Calculated properties

compound  symmetry  system  method  remark  result  experiment
ordered Ta0.5Nb0.5Co3  P4/mmm  -  r2SCAN+rVV10  -  DOS near EF (about ±0.4 eV) 0.876 states/eV per atom  -
Mg5CdSe6  P3m1  -  SevenNet-0 (machine-learned potential)  -  average volume per atom 27.5 Å³/atom  -
β-gallium(II) selenide  -  Ge_Ga, -0.8% biaxial strain in the (0001) plane, 1/16 doping  r2SCAN+D3(BJ)  doubtful: it includes the strain energy of another functional's geometry  substitutional energy 1.96 eV  -
γ-MoC  P-6m2  (11-20) surface, 4.3 Å film  DFT (PBE)  doubtful: it includes the strain energy of another functional's geometry  E_surf 3.39 J m-2  -
ordered In0.4Ga0.2Al0.4P (11-20)  R3m  film thickness 4.0 Å  r2SCAN0+D4  -  computed energy gap 3.61 eV  -
Bi3Ag4Li8Sb  P-43m  -  DFT (PBEsol)  -  maximum zone-centre phonon frequency ω_max of the modelled cell 309.0 cm^-1  -
NbY3O7  Cmcm  -  WC  -  mh* (harmonic average over directions) 1.991 m0  -
TaSi3C4 (11-20)  P3m1  film thickness 6.3 Å  RPBE  -  electron affinity χ 3.96 eV  -
CdZn7S8  P3m1  P substituting for S (site 3 of 8), 12.5% P  r2SCAN meta-GGA  -  a 3.820 Å; unit-cell parameter c 25.65 Å; ⟨d⟩ from the doped site to its 4 NNs 2.380 Å; relative variation of the volume per atom 0.082 %  -
SnPbSe2 (11-20)  R-3m  film thickness 4.3 Å  DFT (PBE)  -  nearest-neighbor distance averaged over all atoms 2.790 Å; film thickness measured between the outermost atomic centers 2.018 Å; minimum nearest-neighbour distance 2.764 Å  -
ordered WS1.5Se0.5  Pmc2_1  2D sheet, 1L nanosheet  PBE+D3(BJ)  -  formation energy per atom -0.76 eV per atom  -
IrZr2 (101)  I4/mcm  film thickness 6.4 Å  DFT (PBEsol)  -  work function φ 3.91 eV  -
2H-molybdenum(IV) telluride  P6_3/mmc  2D sheet, 1L nanosheet  rev-vdW-DF2  -  cleavage energy 0.34 J m-2  -
chalcopyrite zinc tin antimonide (110)  -  film thickness 8.9 Å  PBE+D3  -  electron affinity χ 4.29 eV  -
Li2CdSnS4  Pmn21  -  HSE06@PBE  -  computed largest eigenvalue gap in the neighborhood of the Fermi level 2.877 eV; computed highest occupied to lowest unoccupied eigenvalue gap 2.877 eV  band gap = 3.26 eV (powder, diffuse reflectance)
Mg3ZnO4  C2/m  -  HSE06 hybrid DFT  -  computed energy gap 5.07 eV  -
ZnCd2S3  Imm2  I_S (next to 2 Cd and 2 Zn), on 1 of 15 sublattice sites  r2SCAN meta-GGA  -  computed largest eigenvalue gap in the neighborhood of the Fermi level 1.722 eV; computed highest occupied to lowest unoccupied eigenvalue gap 0.000 eV  -
Zn2SSe  R3m  (11-20) surface, 3.9 Å film  RPBE  -  E_surf 0.26 J m-2  -
AlInS3  Cm  2D sheet, 1L nanosheet  revPBE+D3(BJ)  doubtful  valence band maximum below the vacuum level 6.44 eV  -
Al3Ga2InAs5P  Cm  -  GFN1-xTB (tight binding)  -  maximum zone-centre phonon frequency ω_max of the modelled cell 407.3 cm^-1; energy of mixing ΔE_mix (reference states: InGa2Al3As6 and InGa2Al3P6, both in space group Cm) -6.994 meV atom⁻¹  -
MnCoSrBaO5  Pmmm  -  DFT (PBE)  -  crystal density 5.848 g cm⁻³; nearest-neighbor distance averaged over all atoms 2.097 Å; a 3.880 Å; length of lattice vector b 5.499 Å; unit-cell parameter c 5.574 Å; average bond length from Sr to its 10 closest atoms 2.729 Å  -
NbTa2N3  P-6m2  O_N (next to 3 Nb and 3 Ta), on 1 of 12 sublattice sites  DFT (PBE)  -  a 2.954 Å; unit-cell parameter c 8.702 Å; ⟨d⟩ from the doped site to its 6 NNs 2.262 Å; relative variation of the volume per atom 0.208 %  -
chromium tetraboride (110)  Immm  film thickness 9.6 Å  DFT (PBE)  doubtful  work function φ 5.21 eV  -
Mg2PCl (11-20)  P3m1  film thickness 4.0 Å  HSE06@PBE  -  valence band maximum below the vacuum level 5.62 eV  -
ordered In0.5Ga0.5P0.5Sb0.5 (11-20)  P3m1  film thickness 4.2 Å  DFT (PBEsol)  -  nearest-neighbor distance averaged over all atoms 2.422 Å; film thickness measured between the outermost atomic centers 2.852 Å; minimum nearest-neighbour distance 2.301 Å  -
ordered Si0.5Ge1.5N2O  P1  -  DFT-LDA  -  isotropic shear modulus μ (Hill approximation) 68.74 GPa; Young's modulus (Voigt–Reuss–Hill average) 164.5 GPa; maximum zone-centre phonon frequency ω_max of the modelled cell 999.4 cm^-1; energy of mixing ΔE_mix (reference states: Si2N2O and Ge2N2O, both in space group Cmc21) 1.114 meV atom⁻¹; νH 0.196; longitudinal sound speed in the polycrystalline material 6.542 km s⁻¹  -
zinc-blende aluminium arsenide  -  Te_As, on 1 of 16 sublattice sites  PBE0  doubtful  net spin magnetic moment per cell 0.000 Bohr magnetons; maximum spin magnetic moment on a single atom 0.000 Bohr magnetons  -
PbSnO2  Pmm2  sheet, 2 layers  HSE06 hybrid DFT  doubtful  valence band maximum below the vacuum level 4.83 eV  -
orthorhombic MgSiN2  Pna21  (100) surface, 13.2 Å film  PBE+D3  -  valence band maximum below the vacuum level 4.87 eV  -
CuGaS2  Pmn21  Br substituting for S (next to 1 Cu and 3 Ga), 1 in 16  DFT-LDA  doubtful  DOS near EF (about ±0.4 eV) 0.139 states/eV per atom  -
wurtzite indium(III) arsenide (10-10)  P6_3mc  film thickness 11.2 Å  r2SCAN meta-GGA  -  nearest-neighbor distance averaged over all atoms 2.611 Å; film thickness measured between the outermost atomic centers 9.319 Å; minimum nearest-neighbour distance 2.553 Å  -
Li4AsP3Se8  Cm  -  DFT (PBEsol)  -  energy of mixing ΔE_mix (reference states: LiAsSe2 and LiPSe2, both in space group C2/m) 0.963 meV atom⁻¹  -